Simulation summary

Q: What does r²SCAN give for YGaN2 (space group P-4m2)?
A: The unit-cell parameter a is 3.474 Å, the cell length c is 4.857 Å, the calculated density is 5.288 g cm⁻³, the avg. NN distance rNN is 2.073 Å, the distance from gallium to the closest atom in its first coordination shell is 2.023 Å and the maximum first-shell bond length around gallium is 2.023 Å.

When Nb (Im-3m) at ambient pressure is measured, a = 3.3 Å (293 K, X-ray diffraction) and the density is 8.57 g/cm³ (at STP).
Task: estimate the PBEsol result for niobium (at 6 GPa).
Answer: unit-cell parameter a 3.239 Å, calculated density 9.081 g cm⁻³, avg. NN distance rNN 2.805 Å, distance from niobium to the closest atom in its first coordination shell 2.805 Å, maximum first-shell bond length around niobium 2.805 Å and dilatation ΔV/V -3.008 %

Experiment gives Ge (P63/mmc) a = 3.986, c = 6.577 Å (nanostructure, synchrotron X-ray diffraction). Experiment gives Ge (fcc, Fd-3m) at ambient pressure a density of 5.32 g/cm³ (293 K).
Q: What does PBEsol give for hexagonal-diamond germanium (space group P6_3/mmc) (at 6 GPa)?
A: The unit-cell parameter a is 3.897 Å, the cell length c is 6.430 Å, the calculated density is 5.704 g cm⁻³, the avg. NN distance rNN is 2.392 Å, the distance from germanium to the closest atom in its first coordination shell is 2.392 Å and the maximum first-shell bond length around germanium is 2.404 Å.

When ScAl3 (Pm-3m) is measured, a = 4.1 Å (Cu3Au type) and the density is 3.032 g/cm³ (X-ray density).
Q: What does PBEsol give for L12 scandium trialuminide (space group Pm-3m)?
A: The unit-cell parameter a is 4.072 Å, the calculated density is 3.097 g cm⁻³ and the avg. NN distance rNN is 2.879 Å.

Task: estimate the PBEsol result for zinc silicon nitride (space group P3m1).
Answer: unit-cell parameter a 3.041 Å, cell length c 5.206 Å, calculated density 4.839 g cm⁻³, avg. NN distance rNN 1.779 Å, distance from zinc to the closest atom in its first coordination shell 1.937 Å and maximum first-shell bond length around zinc 2.080 Å

In the lab, AlSb (F-43m) shows a = 6.133 Å (zincblende, 300 K) and a density of 4.22 g/cm³ (zincblende).
Task: estimate the PBEsol result for AlSb (space group F-43m).
Answer: unit-cell parameter a 6.155 Å, calculated density 4.236 g cm⁻³, avg. NN distance rNN 2.665 Å, distance from aluminum to the closest atom in its first coordination shell 2.665 Å and maximum first-shell bond length around aluminum 2.665 Å

In experiments on unstrained NaNCO (F5_1 type, R3m), the density is 1.937 g/cm³. In experiments on unstrained NaNCO (R3m), a = 3.576, c = 15.1 Å.
Task: estimate the r²SCAN result for NaNCO (space group R3m) (biaxial ε∥ = +0.5%, (0001) plane).
Answer: unit-cell parameter a 3.579 Å, cell length c 15.04 Å, calculated density 1.942 g cm⁻³, avg. NN distance rNN 1.505 Å, distance from nitrogen to the closest atom in its first coordination shell 1.186 Å and maximum first-shell bond length around nitrogen 1.186 Å

In the lab, NbN (P63/mmc) shows a = 2.968, c = 5.535 Å (δ', anti-NiAs type, nominal formula, NbNx). In the lab, NbN (hexagonal) shows a density of 8.43 g/cm³.
Q: What does PBEsol give for anti-NiAs-type niobium nitride?
A: The unit-cell parameter a is 2.958 Å, the cell length c is 5.509 Å, the calculated density is 8.505 g cm⁻³ and the avg. NN distance rNN is 2.194 Å.

Task: estimate the PBEsol result for ScGaAl2N4 (space group P4mm).
Answer: unit-cell parameter a 3.002 Å, cell length c 8.359 Å, calculated density 4.952 g cm⁻³ and avg. NN distance rNN 2.012 Å

Q: What does PBEsol give for TaNbCN (space group P3m1)?
A: The unit-cell parameter a is 3.243 Å, the cell length c is 5.850 Å, the calculated density is 9.345 g cm⁻³ and the avg. NN distance rNN is 2.018 Å.

Q: What does r²SCAN give for AlBNAs (space group R3m) (biaxial ε∥ = +0.8%, (10-10) plane)?
A: The unit-cell parameter a is 3.249 Å, the cell length c is 16.38 Å, the calculated density is 4.191 g cm⁻³, the avg. NN distance rNN is 1.800 Å, the distance from arsenic to the closest atom in its first coordination shell is 2.048 Å and the maximum first-shell bond length around arsenic is 2.056 Å.

Experimentally, LiAlSi (F-43m) has a = 5.931 Å (diffraction).
Task: estimate the r²SCAN result for LiAlSi (space group F-43m).
Answer: unit-cell parameter a 5.910 Å, calculated density 1.995 g cm⁻³ and avg. NN distance rNN 2.559 Å

Task: estimate the PBEsol result for HfWAlC (space group P-6m2).
Answer: unit-cell parameter a 3.105 Å, cell length c 13.84 Å, calculated density 11.54 g cm⁻³ and avg. NN distance rNN 2.334 Å

Task: estimate the PBEsol result for ordered Ge0.25Si0.75 (space group R3m).
Answer: unit-cell parameter a 3.880 Å, cell length c 19.00 Å, calculated density 3.155 g cm⁻³ and avg. NN distance rNN 2.363 Å

In the lab, Ir (Fm-3m) at ambient pressure shows a density of 22420 kg/m³ (at STP). In the lab, Ir (fcc, Fm-3m) at ambient pressure shows a = 3.84 Å (298 K).
Task: estimate the PBEsol result for fcc Ir (space group Fm-3m) (at 8 GPa).
Answer: unit-cell parameter a 3.809 Å, calculated density 23.09 g cm⁻³, avg. NN distance rNN 2.694 Å, distance from iridium to the closest atom in its first coordination shell 2.694 Å, maximum first-shell bond length around iridium 2.694 Å and dilatation ΔV/V -1.939 %

In the lab, unstrained BeSO4 (I-4) shows a = 4.49, c = 6.9 Å (diffraction). In the lab, unstrained BeSO4 (tetragonal, I-4) shows a density of 2.443 g/cm³.
Task: estimate the PBEsol result for beryllium sulfate (space group I-4) (biaxial ε∥ = +1.2%, (001) plane).
Answer: unit-cell parameter a 4.582 Å, cell length c 6.885 Å, calculated density 2.414 g cm⁻³, avg. NN distance rNN 1.505 Å, distance from oxygen to the closest atom in its first coordination shell 1.481 Å and maximum first-shell bond length around oxygen 1.624 Å

Measurements on unstrained BaTiO3 (R3m) find a = 5.656, c = 6.953 Å (diffraction). Measurements on unstrained BaTiO3 (tetragonal, P4mm) find a density of 5.9988 g/cm³ (single crystal, 298 K).
Q: What does PBEsol give for rhombohedral barium titanate (space group R3m) (under uniaxial strain of -3% in the [0001] direction)?
A: The unit-cell parameter a is 5.661 Å, the cell length c is 6.715 Å, the calculated density is 6.233 g cm⁻³, the avg. NN distance rNN is 2.073 Å, the distance from barium to the closest atom in its first coordination shell is 2.732 Å and the maximum first-shell bond length around barium is 2.831 Å.

Task: estimate the PBEsol result for InBPSb (space group R3m) (biaxial ε∥ = +3%, (0001) plane).
Answer: unit-cell parameter a 4.016 Å, cell length c 19.35 Å, calculated density 5.130 g cm⁻³, avg. NN distance rNN 2.211 Å, distance from phosphorus to the closest atom in its first coordination shell 1.952 Å and maximum first-shell bond length around phosphorus 1.952 Å

Experiment gives NaInSe2 (R-3m) a = 3.972, c = 20.89 Å (powder, X-ray diffraction).
Task: estimate the PBEsol result for NaInSe2 (space group R-3m).
Answer: unit-cell parameter a 3.972 Å, cell length c 20.90 Å, calculated density 5.158 g cm⁻³ and avg. NN distance rNN 2.823 Å

As measured, CdTe (P63mc) has a = 4.58, c = 7.5 Å (wurtzite) and a density of 5.9 g/cm³ (wurtzite, 300 K).
Q: What does PBEsol give for wurtzite CdTe (space group P63mc)?
A: The unit-cell parameter a is 4.591 Å, the cell length c is 7.529 Å, the calculated density is 5.800 g cm⁻³, the avg. NN distance rNN is 2.814 Å and the smallest separation between any cadmium atom and another atom is 2.814 Å.

In experiments on NiSi2 (Fm-3m), a = 5.407 Å (bulk) and the density is 4.803 g/cm³ (cubic).
Task: estimate the PBEsol result for fluorite-type nickel disilicide.
Answer: unit-cell parameter a 5.390 Å, calculated density 4.872 g cm⁻³, avg. NN distance rNN 2.334 Å, distance from silicon to the closest atom in its first coordination shell 2.334 Å and maximum first-shell bond length around silicon 2.334 Å

Task: estimate the PBEsol result for Ga3NP2 (space group I-4m2) (biaxial ε∥ = +1.5%, (001) plane).
Answer: unit-cell parameter a 3.695 Å, cell length c 14.98 Å, calculated density 4.629 g cm⁻³, avg. NN distance rNN 2.197 Å, distance from nitrogen to the closest atom in its first coordination shell 2.081 Å and maximum first-shell bond length around nitrogen 2.081 Å

When Be2C (Fm-3m) is measured, a = 4.33 Å (CaF2 type) and the density is 2.42 g/cm³.
Q: What does PBEsol give for antifluorite beryllium carbide?
A: The unit-cell parameter a is 4.310 Å, the calculated density is 2.492 g cm⁻³ and the avg. NN distance rNN is 1.866 Å.

Experiment gives unstrained LaCl3 (P63/m) a = 7.483, c = 4.375 Å. Experiment gives unstrained LaCl3 (hexagonal, P63/m) a density of 3.842 g/cm³ (293 K).
Q: What does PBEsol give for hexagonal LaCl3 (space group P63/m) (-3% biaxial strain in the (0001) plane)?
A: The unit-cell parameter a is 7.204 Å, the cell length c is 4.425 Å, the calculated density is 4.095 g cm⁻³, the avg. NN distance rNN is 2.861 Å, the distance from chlorine to the closest atom in its first coordination shell is 2.861 Å and the maximum first-shell bond length around chlorine is 2.934 Å.

In the lab, unstrained AuZn (CsCl type (B2), Pm-3m) shows a = 3.152 Å.
Q: What does PBEsol give for B2 AuZn (space group Pm-3m) (+0.5% uniaxial strain along [111])?
A: The unit-cell parameter a is 3.131 Å, the calculated density is 14.20 g cm⁻³, the avg. NN distance rNN is 2.707 Å, the distance from gold to the closest atom in its first coordination shell is 2.707 Å, the maximum first-shell bond length around gold is 2.723 Å and the average strain perpendicular to the loading direction is -0.147 %.

In the lab, unstrained SiS2 (I-42d) shows a = 5.42, c = 8.718 Å (diffraction). In the lab, unstrained SiS2 (orthorhombic, Ibam) shows a density of 2.02 g/cm³.
Task: estimate the PBEsol result for HP3-silicon disulfide (biaxial ε∥ = -3%, (001) plane).
Answer: unit-cell parameter a 5.334 Å, cell length c 8.900 Å, calculated density 2.418 g cm⁻³, avg. NN distance rNN 2.139 Å, distance from silicon to the closest atom in its first coordination shell 2.139 Å and maximum first-shell bond length around silicon 2.139 Å

Task: estimate the PBEsol result for Al3P2As (space group I-4m2).
Answer: unit-cell parameter a 3.920 Å, cell length c 16.60 Å, calculated density 2.836 g cm⁻³ and avg. NN distance rNN 2.389 Å

When unstrained NaZnAs (P4/nmm) is measured, a = 4.176 Å.
Q: What does PBEsol give for NaZnAs (space group P4/nmm) (biaxial ε∥ = -1.5%, (001) plane)?
A: The unit-cell parameter a is 4.061 Å, the cell length c is 7.109 Å, the calculated density is 4.625 g cm⁻³, the avg. NN distance rNN is 2.713 Å, the distance from arsenic to the closest atom in its first coordination shell is 2.557 Å and the maximum first-shell bond length around arsenic is 2.557 Å.

When SrF2 (Fm-3m) is measured, a = 5.8 Å (fluorite type) and the density is 4.24 g/cm³ (fluorite).
Q: What does PBEsol give for strontiofluorite (strontium fluoride)?
A: The unit-cell parameter a is 5.767 Å, the calculated density is 4.349 g cm⁻³, the avg. NN distance rNN is 2.497 Å and the average distance between F and its 4 nearest neighbours is 2.497 Å.

As measured, unstrained ZnTe (sphalerite, F-43m) has a density of 5645 kg/m³. As measured, unstrained ZnTe (zincblende, F-43m) has a = 6.09 Å (300 K).
Task: estimate the PBEsol result for zinc telluride (biaxial ε∥ = +1%, (111) plane).
Answer: unit-cell parameter a 6.094 Å, calculated density 5.665 g cm⁻³, avg. NN distance rNN 2.630 Å, distance from zinc to the closest atom in its first coordination shell 2.630 Å, maximum first-shell bond length around zinc 2.642 Å and out-of-plane strain ε⊥ for the (111) orientation -0.560 %

Q: What does PBEsol give for ordered Sc0.5In0.5N (space group P3m1) (biaxial ε∥ = -1%, (0001) plane)?
A: The unit-cell parameter a is 3.498 Å, the cell length c is 5.528 Å, the calculated density is 5.323 g cm⁻³, the avg. NN distance rNN is 2.103 Å, the distance from scandium to the closest atom in its first coordination shell is 2.088 Å and the maximum first-shell bond length around scandium is 2.093 Å.

Experimentally, LiPN2 (I-42d) at ambient pressure has a = 4.575, c = 7.118 Å.
Task: estimate the PBEsol result for chalcopyrite-type LiPN2 (at 10 GPa).
Answer: unit-cell parameter a 4.428 Å, cell length c 7.125 Å, calculated density 3.135 g cm⁻³, avg. NN distance rNN 1.723 Å, distance from phosphorus to the closest atom in its first coordination shell 1.628 Å and maximum first-shell bond length around phosphorus 1.628 Å